{"compound": "beta-chromium heminitride", "system": "-0.8% [0001] uniaxial strain", "expt.": "unstrained Cr2N (P-31m): volume = 9.97 Å³/atom (diffraction)", "method": "CHGNet 0.3.0 (machine-learned potential)", "cell volume per atom [Å³/atom]": 9.6}
{"compound": "C15 Laves phase V2Ta", "expt.": "volume = 15.29 Å³/atom (diffraction)", "method": "PBEsol", "cell volume per atom [Å³/atom]": 14.6}